First-principles data

Task: estimate the r²SCAN result for SnLa2CaO6 [R3].
Answer: average volume per atom 15 Å³ per atom

Q: What does MACE-MPA-0 (machine-learned potential) give for Rh3HfB [Pm-3m] (remark: without LO-TO splitting)?
A: The highest-frequency Γ mode without LO–TO splitting is 570 1/cm.

Task: estimate the r²SCAN result for Zn3CdO2S2 [C2] (+3% biaxial strain in the (001) plane) (remark: without LO-TO splitting).
Answer: highest-frequency Γ mode without LO–TO splitting 448 1/cm

Task: estimate the r²SCAN+SOC result for Sc2Pt4Cu2B [I4/mmm].
Answer: formation energy from the elements -0.8 eV atom⁻¹

Measurements on unstrained SnZnCu2S4 (I-42m) find a thermal conductivity of 3 W/(m K) (300 K, measured total conductivity of a poor electrical conductor).
Task: estimate the PET-OMat-S (machine-learned potential) result for stannite-type SnZnCu2S4 (-1.5% uniaxial strain along [100]).
Answer: Tr(κ_L)/3 at 300 K 8.822 W/mK, κ_L (⊥ c, 300 K) 9.262 W/mK, c-axis lattice thermal conductivity at 300 K 7.942 W/mK and directionally averaged lattice thermal conductivity at 300 K without isotope scattering 8.930 W/mK

Q: What does LDA give for Y2Lu3Mg [P4/mmm] (on the lattice of MgLa3Y2)?
A: The average DOS within approximately ±0.2 eV of the Fermi level is 1.582 states/eV per atom.

As measured, TaBiBa2O6 (R-3) has a band gap of 3.2 eV (film, 40 nm, optical absorption).
Q: What does HSE06 give for TaBiBa2O6 [R-3] (at 10 GPa)?
A: The computed band gap is 3.4 eV.

Task: estimate the PET-OMat-S (machine-learned potential) result for FeIr3 [P4/mmm] (+2.25% biaxial strain in the (001) plane, other dimensions held).
Answer: highest Γ-point phonon frequency of the simulation cell 205.2 1/cm, E_strain 24.45 meV per atom and ⟨σ_∥⟩ (tension positive) 12.52 GPa

Q: What does r²SCAN give for NbZr2HfN4 [I4/mmm]?
A: The lattice parameter along the a axis is 4.530 Å, the unit-cell parameter c is 9.059 Å, the ρ is 9.111 g/cm³ and the average distance from each atom to its closest neighbor is 2.246 Å.

Q: What does r²SCAN give for ordered Ba0.5Sr0.5Te [R-3m]?
A: The computed band gap is 2.0 eV.

Q: What does vdW-DF-C09 give for PdRb2Te2 [Immm]?
A: The average volume per atom is 34 Å³ per atom.

Task: estimate the rVV10+SOC result for FeC2N2S2 [P-1].
Answer: magnetization M 0.0 μB per atom

Q: What does GGA-PBEsol give for HfSrF6 [Fm-3m] (started as Fm-3m)?
A: The computed band gap is 7.4 eV.

Q: What does GGA-PBEsol give for Ag3Pd [I4/mmm]?
A: The phonon-limited basal-plane resistivity at 300 K is 1.886 micro-ohm cm, the phonon resistivity ρ_ph parallel to c at T = 300 K is 1.615 micro-ohm cm, the electron-phonon coupling parameter is 0.089 and the electron mean free path at 300 K is 58.93 nm.

Task: estimate the rVV10 result for SrBi2S4 [R-3m].
Answer: average volume per atom 27 Å³ per atom

Q: What does GGA-PBEsol give for Zn5AuCu2 [I4/mmm] (on the lattice of Pd5AuCu2)?
A: The average DOS within approximately ±0.2 eV of the Fermi level is 0.248 states/eV per atom.

Q: What does PET-OMat-S (machine-learned potential) give for PtMoNb6 [Pm-3]?
A: The softest optical mode frequency at q = 0 (negative if unstable) is 107.6 1/cm.

Q: What does rev-vdW-DF2 give for GaPt2Sc [I4/mmm]?
A: The average DOS within approximately ±0.2 eV of the Fermi level is 0.366 states/eV per atom and the Fermi velocity averaged over the Fermi surface is 3.025 10⁵ m/s.

In experiments on unstrained SiO2 (P42/mnm), the highest zone-centre phonon is 966.2 cm⁻¹ (Raman).
Task: estimate the Tersoff (force field) result for β-cristobalite SiO2 [I-42d] (+1.5% shear strain between [110] and [001]) (remark: without LO-TO splitting).
Answer: highest-frequency Γ mode without LO–TO splitting 1231 1/cm

Task: estimate the r²SCAN result for V2Mn [I4/mmm] (-1% biaxial strain in the (110) plane).
Answer: lattice parameter along the a axis 2.873 Å, unit-cell parameter c 8.721 Å, ρ 7.237 g/cm³, average distance from each atom to its closest neighbor 2.451 Å, shortest Mn–X distance (X in the first shell) 2.451 Å and maximum first-shell Mn–neighbour separation r_max 2.483 Å

When ZnP2 (P43212) is measured, the band gap is 2.18 eV (single crystal, 293 K).
Q: What does r²SCAN+D3(BJ) give for alpha-ZnP2?
A: The computed band gap is 1.6 eV.

Task: estimate the r²SCAN+D3(BJ) result for Nb2TiSnS8 [P-1].
Answer: formation energy from the elements -1.1 eV atom⁻¹

Task: estimate the LDA result for Rb2SeBr6 [Fm-3m] (on the lattice of Rb2SeCl6).
Answer: computed direct gap E_g,dir 1.240 eV

Q: What does HSE12 give for KH2N [Cm]?
A: The computed direct gap E_g,dir is 3.753 eV.